First-principles data

PBEsol run on rhombohedral ZnPbF₆ in R-3, ε_[1-100] = +3%, uniaxial finished: strain energy per atom = 0.992 meV/atom, uniaxial stress (tension positive) = 0.737 GPa
r2SCAN run on trigonal NaLiBe₂As₂ in P-3m1 finished: B0 = 49 GPa
r2SCAN run on cubic Au₃TaS₄ in P-43m finished: theoretical direct band gap = 1.333 eV
r2SCAN run on Mn2Fe2InGa3 in Fmmm (remark: not the ground state; doubtful) finished: modulus of rigidity (Hill average) = 57.20 GPa, modulus of elasticity (Hill average) = 144.6 GPa, Γ-point frequency of the computational cell's topmost phonon branch = 265.7 cm⁻¹, enthalpy of mixing ΔH_mix from the P4/mmm end members MnFeGa₂ and MnFeIn₂ = 42.78 meV/atom, Poisson's ratio νH in the Hill approximation = 0.264, polycrystalline longitudinal sound velocity = 4.793 km s⁻¹
r²SCAN+SOC run on BaAuZn2Sn in I4mm finished: average volume per atom = 24 Å³/atom
Tersoff (force field) run on 15R-carborundum in R3m, ε_[11-20] = +1.6%, uniaxial (remark: without LO-TO splitting) finished: highest phonon wavenumber at q = 0 (without LO–TO splitting) = 968 cm⁻¹; vs observed: unstrained SiC (15R, R3m): highest zone-centre phonon = 965 cm⁻¹ (Raman)
r²SCAN+D3(BJ)-ATM run on tetragonal NaLiHgSiSe₄ in I-4 finished: ⟨ε∞⟩ = 5.789, zero-frequency electronic refractive index (directional average) = 2.406
HSE06 run on trigonal Ge₃SeTe₂ in P3m1, under biaxial strain of -1.2% in the (0001) plane finished: theoretical bandgap = 0.6 eV
SevenNet-l3i5 (machine-learned potential) run on cubic ScAuCo₄ in F-43m (remark: without LO-TO splitting) finished: highest phonon wavenumber at q = 0 (without LO–TO splitting) = 289 cm⁻¹
r2SCAN run on tetragonal LaFe₂Ge₂ in I4/mmm, ε_[100] = -0.8%, uniaxial finished: average volume per atom = 17 Å³/atom
HSE06 run on TiMo3CN3 in Pm-3m finished: ΔHf = -0.4 eV atom⁻¹
mBEEF run on Si2CGe in R3m finished: density of states N(E) averaged over approximately EF ± 0.2 eV = 0.134 states/eV per atom
LDA run on orthorhombic Sr₂RhZn in Amm2 (remark: doubtful: it includes the strain energy of another functional's geometry) finished: ΔHf = -0.3 eV atom⁻¹
MACE-MPA-0 (machine-learned potential) run on InGa2BSb4 in Pm, +3% biaxial strain in the (001) plane, other dimensions held finished: strain energy per atom = 16.46 meV/atom, ⟨σ∥⟩ (tension positive) = 2.937 GPa
MACE-MPA-0+D3(BJ) (machine-learned potential) run on 3R-WS2 in R3m, +6.75% shear strain between [11-20] and [0001] (remark: without LO-TO splitting) finished: highest phonon wavenumber at q = 0 (without LO–TO splitting) = 428 cm⁻¹; vs observed: WS2 (P63/mmc): highest zone-centre phonon = 438 cm⁻¹ (at 300 K, by infrared reflectance, on a pressed pellet)
rVV10 run on 1T-NbTe2 in P-3m1, -1.5% uniaxial strain along [1-100], other dimensions held finished: density of states N(E) averaged over approximately EF ± 0.2 eV = 0.713 states/eV per atom, Fermi velocity averaged over the Fermi surface = 4.164 10⁵ m/s, strain energy per atom = 1.878 meV/atom, uniaxial stress (tension positive) = -1.506 GPa